Calculated properties

Calculations on orthorhombic AlBN2 (No. 59) (6 GPa) with GW (G₀W₀@PBE) yield a theoretical VBM–CBM gap of 4.29 eV. Measurements on La2O3 (P-3m1) find a highest zone-centre phonon of 408 cm⁻¹ (single crystal, Raman spectroscopy). With LDA, we obtain for trigonal lanthanum oxide (La2O3) (No. 164) (remark: without LO-TO splitting) a highest-frequency Γ mode without LO–TO splitting of 448 1/cm. With PBEsol, we obtain for orthorhombic ordered InTe0.5S0.5 (No. 69) (1 GPa) a V/N of 26.9 Å^3/atom. With PET-OMat-S (machine-learned potential), we obtain for orthorhombic CoNiPAs (No. 25) an enthalpy of formation of -0.35 eV atom⁻¹. Calculations on rhombohedral Ge2BiSb3Te8 (No. 160) (-1% biaxial strain parallel to (0001)) with PBE yield a perpendicular strain ε_⊥ along the (0001) normal of 1.093 %. With r2SCAN, we obtain for rhombohedral CuZnPb2O6 (No. 146) an electronic density of states near the Fermi level (within about 0.2 eV) of 0.607 states/eV per atom. Calculations on rhombohedral NbBGe2 (No. 160) with revTPSS (remark: doubtful: it includes the strain energy of another functional's geometry) yield an enthalpy of formation of 0.06 eV atom⁻¹. Calculations on hexagonal WSSe (No. 187) (-3% biaxial strain parallel to (0001), zero out-of-plane strain) with SCAN yield an electron effective mass of 0.38 m_e. With PBE, we obtain for M'-type lutetium tantalate (+3% biaxial strain parallel to (001), zero out-of-plane strain) a directionally averaged hole effective mass (harmonic mean) of 2.698 m_e. Calculations on orthorhombic ordered MoS0.5Te1.5 (No. 44) (+1% biaxial strain parallel to (010), zero out-of-plane strain) with HSE06 yield a theoretical VBM–CBM gap of 0.81 eV. With LDA, we obtain for monoclinic Pb3SnTi2O9 (No. 8) (-0.5% uniaxial deformation along [010]) a cell parameter along the b axis of 5.527 Å. Calculations on orthorhombic MoMn5Ir2 (No. 38) (-1.6% biaxial strain parallel to (010)) with PBEsol yield a V/N of 11.8 Å^3/atom. Calculations on hexagonal InAlS3 (No. 194) (-0.5% uniaxial deformation along [11-20]) with LDA yield a V/N of 20.0 Å^3/atom. With PBE, we obtain for trigonal Al3PAs2 (No. 156) (-1.2% biaxial strain parallel to (0001)) a theoretical VBM–CBM gap of 1.28 eV. With PBE, we obtain for TaZrC2 (P4/mmm) a V/N of 12.0 Å^3/atom. Calculations on monoclinic ordered Zr0.25Ti0.75Si0.75Ge0.25 (No. 6) with PBE (remark: doubtful: it includes the strain energy of another functional's geometry) yield an enthalpy of formation of -0.74 eV atom⁻¹. Calculations on Ga2PAs (P-4m2) (on the lattice of Al2PAs) with PBE yield a bulk modulus of 70 GPa. Calculations on AuGa2 (Fm-3m) with PBE yield a bulk modulus of 62 GPa. Calculations on rhombohedral Zn2TiSnO6 (No. 146) with PBEsol yield a theoretical direct gap E_g,dir of 2.862 eV. Calculations on cubic NiTi2 (No. 225) with PBE yield a lowest Γ-point phonon frequency excluding acoustic modes (imaginary reported as negative) of 220.3 1/cm. With HSE06@PBE, we obtain for CdSn3O4 (P4mm) a theoretical VBM–CBM gap of 0.88 eV. With PBEsol, we obtain for BaSrTi2O6 (Cm) (-1% uniaxial strain along [100]) a distance from strontium to the furthest atom in its first coordination sphere of 2.828 Å. With PBEsol, we obtain for hexagonal AlCu (No. 187) (uniaxially strained by +2% along [1-100], zero transverse strain) (remark: doubtful) a uniaxial stress (+ tensile, − compressive) of 2.938 GPa. Calculations on cubic ordered Ta0.25Nb0.75C (No. 221) with PBEsol yield an enthalpy of formation of -0.68 eV atom⁻¹.